Computed values

According to GGA-PBEsol, LiScGe [P6_3mc, hexagonal] has an atomic volume of 17 Å3/atom.

At the GGA-PBEsol level, NbVCO [P3m1, trigonal] shows an atomic volume of 10 Å3/atom.

According to GGA-PBEsol, Os [P63/mmc] has an atomic volume of 14 Å3/atom. Measurements on it find a volume of 13.98 Å³/atom (diffraction).

At the optB86b-vdW level, α-Zr [P63/mmc] (at 6 GPa) shows an atomic volume of 22 Å3/atom. As measured, Zr (P63/mmc) at ambient pressure has a volume of 23.28 Å³/atom (diffraction).

According to PW91, BN [F-43m] (at 16 GPa) has an atomic volume of 6 Å3/atom. As measured, BN (F-43m) at ambient pressure has a volume of 5.91 Å³/atom (diffraction).

At the GGA-PBEsol level, BiSnK [P6_3mc, hexagonal] shows an atomic volume of 38 Å3/atom.

According to DFT-LDA, BeSO4 [I-4] (-1.2% biaxial strain in the (001) plane) has an atomic volume of 11 Å3/atom. As measured, unstrained BeSO4 (I-4) has a volume of 11.59 Å³/atom (diffraction).

According to DFT-LDA, ZnTe (zinc telluride) [F-43m, cubic] has an atomic volume of 27 Å3/atom. In the lab, it shows a volume of 28.08 Å³/atom (diffraction).

According to GGA-PBE, ZnO [F-43m] (+2.4% uniaxial strain along [110]) has an atomic volume of 12 Å3/atom. In the lab, unstrained ZnO (P63mc) shows a volume of 11.80 Å³/atom (diffraction).

According to PET-OMAD-S (machine-learned potential), monoclinic gallium(III) sulfide has an atomic volume of 21 Å3/atom. Measurements on Ga2S3 (Cc) find a volume of 21.34 Å³/atom (294 K, diffraction).

At the DFT-LDA level, LiH (lithium hydride) [Fm-3m, cubic] shows an atomic volume of 7 Å3/atom. In experiments on it, the volume is 8.16 Å³/atom (diffraction).

According to DFT-LDA, WC-type molybdenum phosphide has an atomic volume of 14 Å3/atom. In experiments on it, the volume is 14.35 Å³/atom (diffraction).